DFT results

Compound	Symmetry	Theory	Static dielectric constant	expt.
ErSc3O6	Cc	DFT-PBEsol	16	-
α-ClCs	-	r2SCAN+rVV10	7	static permittivity 7.2
orthorhombic AcAlO4Sr	Cmcm, no. 63	DFT (r2SCAN)	19	-
Na2ZnTe2	Ibam	r2SCAN+rVV10	11	-
AgBiO2	P21/m	DFT (r2SCAN)	22	-
Mg2NbN3	P-1	DFT (r2SCAN)	60	-
cubic B3Ca4LiN6	Im-3m, no. 229	DFT (r2SCAN)	14	-
orthorhombic Mo3O12Sc2	-	DFT (r2SCAN)	9	-
TlPaO4	P4/nbm	DFT-PBEsol	56	-
cubic Na3TaTe4	I-43m, no. 217	r2SCAN+rVV10	14	-
rutile O2Sn	-	r2SCAN+rVV10	11	static permittivity 9 (ceramic)
monoclinic O5SSi	C2/c, no. 15	r2SCAN+rVV10	11	-